First-principles data

trigonal PbZnSSe [P3m1] | DFT-r2SCAN | formation energy -0.6 eV per atom
monoclinic ZrPtS$_{4}$ [P2/m], -4.5% (100) biaxial strain | GW (G0W0@PBE) (remark: doubtful: the step to a band edge, which was taken from another method's bands, may not hold here) | theoretical energy band gap 0.9 eV
hexagonal ordered Mo$_{0.5}$W$_{0.5}$S$_{2}$ [P$\bar{6}$m2] | GLLB-SC | theoretical energy band gap 1.4 eV; vs observed: Mo0.5W0.5S2 (alloy, P63/mmc): band gap = 1.4 eV (photoluminescence at ambient conditions)
monoclinic ordered Mg$_{0.25}$Cd$_{0.5}$Hg$_{0.25}$Te [Pm], uniaxially strained by -2.25% along [010] | HSE06@PBE | theoretical minimum vertical band gap 1.361 eV
rhombohedral MgGePBi [R3m], P = 2 GPa | revPBE (remark: doubtful) | DOS within ~0.2 eV of E$_{F}$ 0.360 states/eV per atom
HfNbTi2O8 [Cmm2], at 10 GPa | DFT-PBEsol | mean atomic volume 11 Å³ per atom
antiperovskite MgCCo$_{3}$ | MACE-MPA-0 (machine-learned potential) | mean atomic volume 11 Å³ per atom
orthorhombic Li$_{2}$BiSbS$_{4}$ [Pmma], P = 0.5 GPa | DFT-HSE06 | theoretical energy band gap 0.0 eV
Pb2ZrHfO6 [Pmm2] | MACE-MPA-0 (machine-learned potential) | mean atomic volume 15 Å³ per atom
monoclinic CsAgH$_{4}$SO$_{5}$ [Cm] | PBE0@PBE | theoretical energy band gap 5.2 eV
Cd3ZnTe2Se2 [Amm2], -3.6% uniaxial strain along [001] | vdW-DF-cx | conduction-band effective mass 0.07 m_0
cubic InTe [Fm$\bar{3}$m] | PBE+D3(BJ) | DOS within ~0.2 eV of E$_{F}$ 0.463 states/eV per atom | Fermi velocity averaged over the Fermi surface 9.960 10⁵ m/s
trigonal Cd$_{3}$SSe$_{2}$ [P3m1] | DFT-PBEsol | formation energy -0.6 eV per atom
PbSnTe2 [R-3m] | DFT-PBEsol (remark: without LO-TO splitting) | highest phonon wavenumber at q = 0 (without LO–TO splitting) 110 cm-1; vs observed: Pb0.5Sn0.5Te (alloy, cubic rocksalt, Fm-3m): highest zone-centre phonon = 29.04 cm⁻¹ (5 K, inelastic neutron scattering)
orthorhombic SnPbZr$_{2}$O$_{6}$ [Pmm2] | DFT-PBE | formation energy -2.4 eV per atom
Ga3P2As [Imm2] | DFT-PBEsol | incompressibility 80 GPa
tetragonal Ba$_{2}$VNbO$_{6}$ [P4/mmm], uniaxially strained by +1.5% along [001] | MS2 | DOS within ~0.2 eV of E$_{F}$ 0.228 states/eV per atom | degree of spin polarisation around E$_{F}$ 82.30 %
trigonal ordered GeS$_{1.5}$Se$_{0.5}$ [P3m1] | PBE+D3(BJ) | formation energy -0.3 eV per atom
gamma-AlH$_{3}$, -3% (010) biaxial strain | HSE06@PBE | theoretical energy band gap 4.4 eV; vs observed: unstrained AlH3 (R-3c): optical gap = 3.72 eV (powder, UV-vis diffuse reflectance absorption edge)
InGaAl2O6 [R3] | WC | conduction-band effective mass 0.28 m_0
orthorhombic Ni$_{5}$CuAl$_{6}$ [Cmmm] | DFT-r2SCAN | DOS within ~0.4 eV of E$_{F}$ 0.333 states/eV per atom
rhombohedral ordered AlP$_{0.5}$As$_{0.5}$ [R3m], -0.5% (0001) biaxial strain | DFT (LDA) | theoretical minimum vertical band gap 2.201 eV
monoclinic ZrCl$_{4}$ [P2/c], uniaxially strained by -2% along [100] | optB88-vdW | mean atomic volume 26 Å³ per atom; vs observed: unstrained ZrCl4 (P2/c): volume = 27.82 Å³/atom (diffraction)
rhombohedral ordered Ga$_{0.5}$Al$_{0.5}$Sb$_{0.25}$As$_{0.75}$ [R3m] | PET-MAD-S 1.6 (machine-learned potential) | mean atomic volume 24 Å³ per atom
rhombohedral InGaNAs [R3m], P = 4 GPa | DFT-PBE | mean atomic volume 19 Å³ per atom
monoclinic YInGa$_{4}$Al$_{2}$N$_{8}$ [Pm], uniaxially strained by +2.4% along [100] | DFT-PBEsol | lattice constant a 5.837 angstrom | unit-cell edge length b 3.247 angstrom | lattice parameter c 10.54 angstrom | density 5.393 g/cc | avg. NN distance r$_{NN}$ 1.951 angstrom | minimum distance from Y to its nearest neighbors 2.126 angstrom
CsCl-type ZrPt | r2SCAN+rVV10 | mean atomic volume 19 Å³ per atom; vs observed: volume = 18.13 Å³/atom (diffraction)
LaPbAlZrO6 [F-43m] | HSE03 | theoretical energy band gap 4.4 eV
MnP-type NiSi [Pnma], at 2 GPa | MS2 | DOS within ~0.2 eV of E$_{F}$ 0.263 states/eV per atom
monoclinic GeSi$_{2}$O$_{6}$ [C2], +1.5% (010) biaxial strain | DFT-PBE | theoretical minimum vertical band gap 4.502 eV
MgCuZn4O6 [P3m1] | PBE+D3(BJ) | theoretical energy band gap 0.0 eV
tetragonal ordered Ba$_{0.5}$Ca$_{0.5}$O [P4/mmm] | DFT-PBE | mean atomic volume 19 Å³ per atom